Crystal	Space group	Theory	Result	observed
Sr2ScRh4Sb3	P-4m2	DFT (r2SCAN)	unscreened Drude plasma energy 2.73 eV; minimum principal-axis bare plasma energy ħω_p,min 2.59 eV; lowest plasmon frequency 13.73 eV; fraction of incident sunlight absorbed by an opaque specimen 50 %; T_lum (film thickness 10 nm) 34 %; hyperbolic bandwidth 0.00 eV	-
SrRuO3	R-3c	DFT (r2SCAN)	unscreened Drude plasma energy 3.03 eV; minimum principal-axis bare plasma energy ħω_p,min 2.97 eV; lowest plasmon frequency 1.21 eV; above-plasmon transparency window width 0.00 eV; fraction of incident sunlight absorbed by an opaque specimen 68 %; T_lum (film thickness 10 nm) 73 %	SrRuO3 (Pnma): plasma energy 3.41 eV (film, Drude-Lorentz fit to ellipsometry)
TbFeSi	P4/nmm	DFT (r2SCAN)	unscreened Drude plasma energy 2.04 eV; lowest plasmon frequency 16.06 eV; fraction of incident sunlight absorbed by an opaque specimen 48 %; T_lum (film thickness 10 nm) 35 %; interband ε2 averaged over 800–2500 nm 31	-
NbPdAu	Pnma	DFT (r2SCAN)	unscreened Drude plasma energy 4.95 eV; minimum principal-axis bare plasma energy ħω_p,min 3.23 eV; lowest plasmon frequency 11.68 eV; localised surface plasmon Q factor (−ε1/ε2) for 633 nm light 0.14; fraction of incident sunlight absorbed by an opaque specimen 41 %; T_lum (film thickness 10 nm) 23 %	-